crystal, symmetry, case, theory, remark, result, expt.
AsSbSe2Y4, P2/m, -, HSE12, -, density of states within about 0.4 eV of the Fermi level 0.274 states/eV per atom, -
Bi3InSb2Te9, Cm, -, r2SCAN+D3(BJ)+SOC, doubtful: the gap is so narrow that the bands may be crossed or inverted, theoretical smallest direct gap 0.206 eV, -
ordered ZrS1.5Se0.5, -, free-standing 2D crystal, PBEsol, -, electron affinity 5.3 eV, -
germanium monotelluride, -, "neutral antisite Ge on the Te sublattice in a sheet, 36-atom cell, Ge-rich", r2SCAN, -, formation energy 1.4 eV, -
CaGa3Zn, I4mm, "(100)-oriented surface, 4.1 Å film", HSEsol, -, theoretical band gap 0.0 eV, -
AuCuSn2, P-3m1, "(10-10)-oriented surface, 7.3 Å film", LDA, doubtful: it includes the strain energy of another functional's geometry, surface energy 1.1 J/m², -
BiBr6Rh, C2, -, HISS, -, mean electron effective mass 1.40 electron masses, -
Ag2GeS3, Cm, "substitutional O on the S site (next to 2 Ag and 2 Ge), 1 in 18", HSE06, -, theoretical widest gap near the Fermi level 1.766 eV; theoretical gap between filled and empty levels 1.766 eV, "undoped Ag2GeS3 (Cmc21): band gap 2.04 eV (powder, UV-vis diffuse reflectance)"
TaCrGaC, P-3m1, "Ge substituting for C (next to 6 Cr), 1 in 8", HISS, -, spin polarisation near the Fermi level 11.13 %; net spin moment of the cell 24.15 μB; largest spin moment on one atom 3.099 μB, -
Ga4NiPd3, R3, "substitutional Au on the Ni site, 1 in 4", r2SCAN, -, density of states within about 0.4 eV of the Fermi level 0.253 states/eV per atom, -
Ta2CrMn3, R-3m, "W substituting for Ta, 1 in 8", r2SCAN, doubtful, lattice constant a 4.959 Å; lattice constant c 11.63 Å; mean distance from the doped site to its 16 nearest neighbours 2.887 Å; change in volume per atom -0.648 %, -
InSbTe2, R-3m, -, PBEsol, -, formation energy -0.2 eV per atom, -
GaHf6Sb2, P-62m, -, r2SCAN, -, lattice constant a 7.509 Å; lattice constant c 3.888 Å, -
AlAsB2P2, C2, "(100)-oriented surface, 10.3 Å film", HSE06, -, ionization potential 5.3 eV, -
Cd3HgSe4, Amm2, -, r2SCAN, -, bulk modulus 52 GPa, -
Ta3NbSe3S3, Pm, -, LAK, -, density of states within about 0.4 eV of the Fermi level 0.386 states/eV per atom, -
ZrMoS2Te2, P3m1, "neutral S vacancy (next to 3 Mo), 24-atom cell", r2SCAN, -, density of states within about 0.4 eV of the Fermi level 0.488 states/eV per atom, -
CuLaO8W2, P-1, "substitutional P on the O site (site 7 of 8), 1 in 16", DD-RSH-CAM, -, theoretical widest gap near the Fermi level 3.126 eV; theoretical gap between filled and empty levels 3.126 eV; net spin moment of the cell 1 μB; largest spin moment on one atom 0.783 μB, -
cubic antiperovskite Ca3GeO, Pm-3m, -, sX-LDA, -, theoretical gap between filled and empty levels 0.109 eV, -
Au3Hf2Pd, P4mm, "substitutional Zr on the Hf site (next to 9 Au and 1 Pd), 1 in 8", r2SCAN+SOC, -, density of states within about 0.4 eV of the Fermi level 0.281 states/eV per atom, -
Pt2S2Se4Zr, Cm, "free-standing 2D crystal, 2 layers", r2SCAN+D3(BJ), doubtful, electron affinity 5.0 eV, -
EuHg, Pm-3m, "(110)-oriented surface, 10.7 Å film", PBEsol, -, spin polarisation near the Fermi level 57.09 %; largest spin moment on one atom 6.914 μB, -
O7Ti2V2, P-1, -, SCAN+rVV10, -, net magnetic moment 0.4 μB per atom, -
ordered In0.25Ga0.75P0.5As0.5, Pmm2, "substitutional Sn on the In site (next to 2 As and 2 P), 1 in 4", HSE06, -, theoretical widest gap near the Fermi level 1.333 eV; theoretical gap between filled and empty levels 0.000 eV, -